Task: estimate the HSE03 result for gray tin (Sn) (+0.8% [001] uniaxial strain).
Answer: density of states N(E) averaged over approximately E_F ± 0.2 eV 0.016 states/eV per atom

In the lab, unstrained CdS (greenockite, P63mc) shows a band gap of 2.4 eV.
Task: estimate the DFT-LDA result for CdS in P4_2/mnm (-2.4% [110] uniaxial strain).
Answer: calculated minimum direct band gap 0.899 eV

Task: estimate the r2SCAN+SOC result for Zr2TiZn in P42/mmc.
Answer: enthalpy of formation -0.08 eV per atom

Q: What does MACE-MPA-0 (machine-learned potential) give for RhPt2Cd in C2/m?
A: The volume is 15.9 A^3/atom.

Task: estimate the GGA-PBEsol result for Mn3Mg2STe4 in R3m (remark: not the ground state).
Answer: volume 29.3 A^3/atom

Task: estimate the rMS-RPBEl result for Sr6Ag3Al2Sn in C2 (remark: doubtful: it relaxed to a cell whose proportions differ from the given one's by over 8%).
Answer: density of states N(E) averaged over approximately E_F ± 0.4 eV 0.763 states/eV per atom

Q: What does BEEF-vdW give for BaPdNiGa in R3m?
A: The volume is 23.2 A^3/atom.

Task: estimate the mBEEF result for Rh3Pd2PtO6 in C2/m.
Answer: density of states N(E) averaged over approximately E_F ± 0.4 eV 0.143 states/eV per atom

Q: What does DD-PBE0 give for NaO4Cl in I-42m?
A: The calculated minimum direct band gap is 11.56 eV.

Q: What does r2SCAN meta-GGA give for CrMn2Ni in Fm-3m (+1.2% isotropic strain within the (001) plane)?
A: The calculated band gap is 0.00 eV.

Q: What does r2SCAN meta-GGA give for Sr4Mn4Sn3Ge in I4mm (remark: not the ground state; doubtful)?
A: The Debye temperature from elastic wave velocities is 262.2 K.

Q: What does HSE06+D3(BJ) give for BiPTe2I2 in Pm?
A: The calculated band gap is 1.09 eV.

Q: What does r2SCAN meta-GGA give for LiZnSbO4 in I-4?
A: The volume is 13.8 A^3/atom.

Measurements on Ba2LaRuO6 (P-1) at ambient pressure find an ordered moment of 1.96 μB (powder, for Ru, neutron diffraction).
Q: What does MS-B86bl give for Ba2LaRuO6 in P-1 (under 16 GPa) (remark: not the ground state)?
A: The max. atomic spin moment m_s is 2.003 μ_B.

Task: estimate the r2SCAN meta-GGA result for CuZr2As3 in P-4m2.
Answer: enthalpy of formation -0.82 eV per atom

Task: estimate the r2SCAN meta-GGA result for BaSr3Mg2As4 in Cm.
Answer: volume 29.9 A^3/atom

Task: estimate the HSE12s result for HfCuGaAl in Pmmm.
Answer: lowest optical phonon frequency at Γ (imaginary shown as negative) 97.41 cm^-1

Q: What does r2SCAN+D3(BJ) give for CuSiO3 in Pmma (-3% [010] uniaxial strain) (remark: not the ground state)?
A: The first-shell Si bond distance (max.) is 1.646 Å and the average lateral strain is 0.746 %.

Q: What does HSE06 hybrid DFT give for LuAgO2 in P6_3/mmc?
A: The volume is 15.8 A^3/atom.

Measurements on unstrained PtSn2 (Fm-3m) find a volume of 22.25 Å³/atom (diffraction).
Task: estimate the GGA-PBEsol result for fluorite-type PtSn2 in Fm-3m (+2% isotropic strain within the (111) plane).
Answer: volume 22.8 A^3/atom

Q: What does HSE06 hybrid DFT give for LaBiFeAlO6 in R3 (remark: not the ground state)?
A: The hole conductivity effective mass (directional harmonic mean) is 1.757 m₀ and the max. atomic spin moment m_s is 4.162 μ_B.

Q: What does HSE12s give for L12 NiAu3?
A: The calculated band gap is 0.00 eV.

Q: What does r2SCAN+D3(BJ)-ATM give for YSc5Al4 in P4/mmm (remark: doubtful: the average over energy may be far from the value at the Fermi level itself, and can even change the other way)?
A: The density of states N(E) averaged over approximately E_F ± 0.2 eV is 0.661 states/eV per atom.

Task: estimate the PET-OMAD-S (machine-learned potential) result for RbBeAs in P-6m2.
Answer: modulus of rigidity (Hill average) 31.51 GPa, Hill-averaged Young's modulus 74.98 GPa, elastic constant C11 107.2 GPa, elastic constant C12 17.60 GPa, elastic constant C13 13.85 GPa and elastic constant C33 66.94 GPa